Computed values

We ran DFT (PBEsol) on Ga₂InAs₂Sb [I4̄m2] (remark: without LO-TO splitting) and found that its highest phonon wavenumber at q = 0 (without LO–TO splitting) is 238 1/cm.
When sodium yttrium oxide (NaYO₂) [R3̄m] is calculated with DFT (PBEsol) (remark: without LO-TO splitting), the highest phonon wavenumber at q = 0 (without LO–TO splitting) is 475 1/cm.
We ran PET-OMat-S (machine-learned potential) on NbMo₅Pt₂ [P4̄m2] (remark: without LO-TO splitting) and found that its highest phonon wavenumber at q = 0 (without LO–TO splitting) is 297 1/cm.
When ilmenite-type magnesium metagermanate (under 8 GPa pressure) is calculated with PET-OMAD-S (machine-learned potential) (remark: without LO-TO splitting), the highest phonon wavenumber at q = 0 (without LO–TO splitting) is 725 1/cm. Experimentally, MgGeO3 (R-3) at ambient pressure has a highest zone-centre phonon of 722 cm⁻¹ (powder, Raman and infrared spectroscopy).